DFT results

Crystal	Symmetry	System	Method	Remark	Highest optical phonon frequency at Γ [1/cm]	expt.
cubic Ti3Sn	#221	uniaxially strained by -0.5% along [111]	GGA-PBEsol	without LO-TO splitting	249	-
tetragonal Mg2AsCl	#123	-	vdW-DF2	without LO-TO splitting	260	-
rhombohedral IrNi2Ge4	#166	-	GGA-PBEsol	without LO-TO splitting	249	-
monoclinic ordered In0.4Al0.6As0.8Sb0.2	#8	-	MACE-MPA-0 (machine-learned potential)	without LO-TO splitting	331	-
hexagonal HfCuSn	#186	-	GGA-PBEsol	without LO-TO splitting	214	-
tetragonal HgPbS2	#115	2 GPa	r2SCAN meta-GGA	without LO-TO splitting	266	-
BeNaAgSiSe4	I-4	-2.4% uniaxial strain along [110]	GGA-PBEsol	without LO-TO splitting	504	-
hexagonal Al2InP3	#182	(10-10) biaxial strain, ε = -1.2%	GGA-PBEsol	without LO-TO splitting	349	-
rhombohedral BaTiO3	#160	(11-20) biaxial strain, ε = -0.8%	GGA-PBEsol	without LO-TO splitting	509	unstrained BaTiO3 (R3m): highest zone-centre phonon 522 cm⁻¹ (single crystal, Raman scattering)
tetragonal Ta3Mo2Rh	#123	-	GGA-PBEsol	without LO-TO splitting	250	-
tetragonal Hf3MoRu2	#123	-	GGA-PBEsol	without LO-TO splitting	220	-
MgBiSbF8	Cm	-	PET-MAD-S 1.6+D3(BJ) (machine-learned potential)	without LO-TO splitting	536	-
hexagonal Ca2HgCuP2	#187	-	DFT-LDA	without LO-TO splitting	365	-
trigonal LaAu2ZnSi2	#164	-	GGA-PBEsol	without LO-TO splitting	289	-
orthorhombic LiGaSSe	#24	-	GGA-PBEsol	without LO-TO splitting	372	-
monoclinic ordered MgS0.25Se0.25Te0.5	#8	-	HSEsol	without LO-TO splitting	342	-
Al6Si5	R-3c	-0.8% biaxial strain in the (0001) plane	MACE-MPA-0 (machine-learned potential)	without LO-TO splitting	377	-
Ca4Fe	Pm-3m	-	HSE06 hybrid DFT	without LO-TO splitting	223	-
tetragonal MgCuPd2	#123	-	PET-OMat-S (machine-learned potential)	without LO-TO splitting	280	-
HfPtSSe3	P3m1	-	r2SCAN+D3(BJ)	without LO-TO splitting	308	-
orthorhombic La2SeO5	#39	8 GPa	r2SCAN meta-GGA	without LO-TO splitting	844	-
tetragonal CoAg5	#123	-	r2SCAN meta-GGA	without LO-TO splitting	199	-
La6As3P	Cm	+1% uniaxial strain along [100]	r2SCAN meta-GGA	without LO-TO splitting	246	-
monoclinic Ni2GeO6	#12	-	rVV10	without LO-TO splitting	611	-
HfTiN2S	I4mm	+0.5% biaxial strain in the (001) plane	LC-ωPBE+SOC	without LO-TO splitting	703	-
orthorhombic Li2Al	#63	cell parameters taken from Li2Ga	SevenNet-0 (machine-learned potential)	without LO-TO splitting	393	-
orthorhombic CsTaO3	#65	-	SevenNet-0+D3(BJ) (machine-learned potential)	without LO-TO splitting	703	-
tetragonal BaPdGe3	#107	uniaxially strained by -3% along [110]	GGA-PBEsol	without LO-TO splitting	211	-
cubic W3Fe	#225	-	GGA-PBEsol	not the ground state; without LO-TO splitting	206	-
rhombohedral In6AlAs6Sb	#160	-	PET-MAD-S 1.6 (machine-learned potential)	without LO-TO splitting	366	-
monoclinic KHF	#12	-	GGA-PBEsol	without LO-TO splitting	3994	-
YRuSi	P4/nmm	on the lattice of YFeSi	PET-OMat-S (machine-learned potential)	without LO-TO splitting	389	-